First-principles data

compound, symmetry, case, functional, remark, result, experiment
PdPtGeSi, No. 6, "m/n superlattice, m = 2, n = 2", PBE, -, average distance from Pt to its 10 nearest neighbors 2.732 Å; average distance from Pd to its 10 nearest neighbors 2.723 Å, -
TiSe2, -, "sheet, two layers, parallel, Se over Se", LDA, -, workfunction 5.6 eV, -
Fe₂PtNi, No. 123, -, PET-OMat-S (machine-learned potential), -, c44 117.8 GPa; highest phonon frequency at q = 0 for the cell used in the calculation 248.2 cm-1; Poisson's ratio from the Hill-averaged bulk and shear moduli 0.279; polycrystalline P-wave velocity 4.936 km s⁻¹; polycrystalline shear wave velocity 2.734 km s⁻¹; θ_D^el 389.6 K, -
Ag2InGaSe4, I-4, 1 + 1 superlattice, PBEsol0, -, theoretical bandgap energy 1.7 eV, "AgGa0.5In0.5Se2 (alloy, I-42d): band gap = 1.4 eV (optical transmission edge)"
Bi2Se3, -, sheet, HSE06, -, electron affinity 4.9 eV, -
NbWSeSTe₂, No. 156, "m/n superlattice, m = 2, n = 2", LDA, -, enthalpy of formation -0.5 eV per atom, -
beta-cesium chloride, -, -, PBE, doubtful, reciprocal of the direction-averaged inverse hole effective mass 2.250 m_e, -
TaNb5N6, P-62m, -, rSCAN, -, density of states within about 0.4 eV of the Fermi energy 0.176 states/eV per atom, -
HfNbCN, R3m, 4 + 4 superlattice, LDA, -, density of states within about 0.4 eV of the Fermi energy 0.328 states/eV per atom, -
GeSe, -, sheet, HSE06@PBE, doubtful, VBM depth below vacuum 6.5 eV, -
Co₂NiPtGe₂Si₂, No. 25, "m/n superlattice, m = 1, n = 1", PBEsol, doubtful, density of states within about 0.4 eV of the Fermi energy 0.483 states/eV per atom; spin polarization around the Fermi energy -21.42 %, -
CrFeCN, No. 156, "m/n superlattice, m = 1, n = 1", PBE, -, theoretical bandgap energy 0.0 eV, -
RbAgY2F8, P21/m, 2 + 2 superlattice, SevenNet-l3i5+D3(BJ) (machine-learned potential), -, enthalpy of formation -3.4 eV per atom, -
ordered PbSnSTe₀.₅Se₀.₅, No. 6, "m/n superlattice, m = 1, n = 1", PBE, doubtful: the gap is so narrow that the bands may be inverted, reciprocal of the direction-averaged inverse hole effective mass 0.127 m_e, -
PdPtAs₄, No. 5, "m/n superlattice, m = 2, n = 2", PBEsol, doubtful, "relative permittivity ε_r (electronic contribution, averaged over directions) 26.45; long-wavelength refractive index n_∞ averaged over polarisation directions 5.143", -
SrPdPt, No. 115, "m/n superlattice, m = 2, n = 2", PET-OMat-S (machine-learned potential), -, atomic volume 21 Å3/atom, -